Crystal	Symmetry	Case	Theory	Remark	Result	measured
TiTaRu2	P4/mmm	-	GGA-PBEsol	-	density of states within about 0.2 eV of the Fermi level 0.779 states/eV per atom; mean Fermi velocity 3.237 10⁵ m/s; shear modulus (Hill average) 82.94 GPa; Young's modulus (Hill average) 224.1 GPa; elastic constant C11 370.0 GPa; elastic constant C12 154.6 GPa	-
MoVN2	P-6m2	-	GGA-PBEsol	-	density of states within about 0.2 eV of the Fermi level 0.386 states/eV per atom; mean Fermi velocity 3.801 10⁵ m/s; Drude plasma energy (mean over directions) 4.353 eV; Drude plasma energy (in the basal plane) 5.267 eV; Drude plasma energy (along c) 1.172 eV; resistivity times mean free path, ρλ (mean over directions) 11.84 10⁻¹⁶ Ω m²	-
CaZn5	P6/mmm	on the lattice of YZn5	r²SCAN	-	density of states within about 0.2 eV of the Fermi level 0.311 states/eV per atom	-
Ga2SbP3	I-4m2	-	RPBE	-	density of states within about 0.2 eV of the Fermi level 0.401 states/eV per atom	-
rock-salt lanthanum antimonide	Fm-3m	(001) biaxial strain, ε = -3%	PBE+D3	doubtful	density of states within about 0.2 eV of the Fermi level 0.170 states/eV per atom	-
Cu3Pt	Fm-3m	-	r²SCAN	-	density of states within about 0.2 eV of the Fermi level 0.299 states/eV per atom; mean Fermi velocity 7.969 10⁵ m/s; Drude plasma energy (mean over directions) 6.629 eV; resistivity times mean free path, ρλ (mean over directions) 9.445 10⁻¹⁶ Ω m²	-
TiW2	I4/mmm	-	GGA-PBE	-	density of states within about 0.2 eV of the Fermi level 0.979 states/eV per atom; mean Fermi velocity 4.241 10⁵ m/s	-
LiIrAl2	Fm-3m	-	DFT-LDA	-	density of states within about 0.2 eV of the Fermi level 0.382 states/eV per atom; mean Fermi velocity 7.872 10⁵ m/s	-
YGa2	P6/mmm	(11-20) biaxial strain, ε = -2.25%	r²SCAN	doubtful: the average over energy may be far from the value at the Fermi level itself, and can even change the other way	density of states within about 0.2 eV of the Fermi level 0.383 states/eV per atom	-
ZrRuPtSi2	I-4m2	constrained to the ZrRuNiSi2 lattice	GGA-PBEsol	-	density of states within about 0.2 eV of the Fermi level 0.345 states/eV per atom	-
hcp magnesium	-	-	GGA-PBEsol	-	density of states within about 0.2 eV of the Fermi level 0.411 states/eV per atom; mean Fermi velocity 9.907 10⁵ m/s; shear modulus (Hill average) 20.16 GPa; Young's modulus (Hill average) 51.43 GPa; elastic constant C11 63.90 GPa; elastic constant C12 27.14 GPa	shear modulus = 17 GPa (hcp), Young's modulus = 44 GPa (tensile), C11 = 59.7 GPa (hcp, single crystal, 298 K), C12 = 25.9 GPa (single crystal, 300 K)
copper dialuminide	Fm-3m	constrained to the AuAl2 lattice	r²SCAN	-	density of states within about 0.2 eV of the Fermi level 0.296 states/eV per atom; mean Fermi velocity 11.40 10⁵ m/s; Drude plasma energy (mean over directions) 7.754 eV; resistivity times mean free path, ρλ (mean over directions) 10.05 10⁻¹⁶ Ω m²	-